{"compound": "ordered Mg0.5Zn0.5O", "space_group": "No. 156", "system": "+3% biaxial strain in the (0001) plane, other dimensions held", "experiment": "Mg0.5Zn0.5O (alloy, P63mc): band gap = 4.5 eV (film)", "method": "HSE06@PBE", "calculated minimum direct band gap [eV]": 3.392}
{"compound": "Mg2ZnO3", "space_group": "No. 164", "system": "+1% biaxial strain in the (0001) plane", "method": "revTPSS", "calculated minimum direct band gap [eV]": 3.091}
{"compound": "In2AlN3", "space_group": "Cmc21", "system": "-0.8% biaxial strain in the (100) plane", "method": "HSE06", "calculated minimum direct band gap [eV]": 1.972}
{"compound": "ordered Ge0.5Si0.5C", "space_group": "No. 156", "method": "GW (G0W0@PBEsol)", "calculated minimum direct band gap [eV]": 3.984}
{"compound": "Al4PAs2Sb", "space_group": "No. 38", "method": "HSE06", "calculated minimum direct band gap [eV]": 1.462}
{"compound": "K2NaCl3", "space_group": "No. 139", "method": "PBE+D3(BJ)", "calculated minimum direct band gap [eV]": 5.024}
{"compound": "Cd4HgS2Te3", "space_group": "No. 8", "system": "-1% biaxial strain in the (100) plane", "method": "HSE06@PBE", "calculated minimum direct band gap [eV]": 0.751}
{"compound": "LiBiO3", "space_group": "R-3", "experiment": "LiBiO3 (Pccn): band gap = 1.63 eV", "method": "GW (G0W0@PBE)", "calculated minimum direct band gap [eV]": 2.365}